DFT results

Crystal; Symmetry; System; Functional; Volume per atom [Å³/atom]; observed
AlB2-type ZrB2; -; -; PET-MAD-S 1.6 (machine-learned potential); 10.3; volume = 10.18 Å³/atom (diffraction)
Nowotny–Juza LiZnAs; -; under biaxial strain of -2% in the (001) plane; PET-OMat-S+D3(BJ) (machine-learned potential); 16.2; -
B3 BeTe; -; at a pressure of 6 GPa; DFT-PBEsol; 20.3; -
Hf4C3N; No. 221; -; PET-OMAD-S (machine-learned potential); 12.0; -
3R-CaSi2; -; -1.2% uniaxial strain parallel to [1-100]; DFT-PBEsol; 21.7; unstrained CaSi2 (P-3m1): volume = 22.25 Å³/atom (diffraction)
V; Im-3m; -0.5% biaxial strain in the (001) plane; PET-MAD-S 1.6 (machine-learned potential); 13.4; unstrained V (Im-3m): volume = 13.89 Å³/atom (diffraction)
211 MAX phase V2AlC; -; at a pressure of 6 GPa; PET-MAD-S 1.6 (machine-learned potential); 11.4; -
sphalerite-type CdSe; -; -; DFT-PBEsol; 28.2; CdSe (P63mc): volume = 28.05 Å³/atom (diffraction)
fcc Pb; -; -; r2SCAN+rVV10; 30.5; volume = 30.33 Å³/atom (diffraction)
HgZnSTe; R3m; -; DFT-PBEsol; 26.6; -
AgAlSi; No. 129; -; DFT-r2SCAN; 17.6; -
delta-Pd2Al3; -; -; DFT-r2SCAN; 15.9; -
SiSn; No. 187; under biaxial strain of +0.75% in the (0001) plane; DFT-PBE; 28.6; -
LaAlO3; No. 187; -; DFT-PBEsol; 16.4; LaAlO3 (Pm-3m): volume = 11.08 Å³/atom (diffraction)
Pt7Cu; No. 225; -; DFT-PBE; 15.2; volume = 14.77 Å³/atom (diffraction)
rock-salt CaTe; Fm-3m; at 1.5 GPa; rev-vdW-DF2; 30.7; CaTe (Fm-3m) at ambient pressure: volume = 31.93 Å³/atom (diffraction)
chalcopyrite GaAlP2; -; -; PET-OMAD-S (machine-learned potential); 20.3; -
rock-salt CdS; No. 225; -; revPBE+D3(BJ); 19.7; CdS (F-43m): volume = 24.81 Å³/atom (diffraction)
Si; -; -; DFT-PBE; 20.5; volume = 20.02 Å³/atom (diffraction)
AlN; -; at a pressure of 4.5 GPa; DFT-PBE; 10.4; AlN (P63mc) at ambient pressure: volume = 10.43 Å³/atom (diffraction)
MgZnSe2; No. 166; -; DFT-PBE; 20.2; -
AlP3N4; P-43m; -; DFT-PBEsol; 11.2; -
B2PSb; No. 160; under biaxial strain of +1% in the (0001) plane; DFT-PBEsol; 14.9; -
Hf2N2S; No. 164; at a pressure of 6 GPa; PET-OMAD-S (machine-learned potential); 13.5; -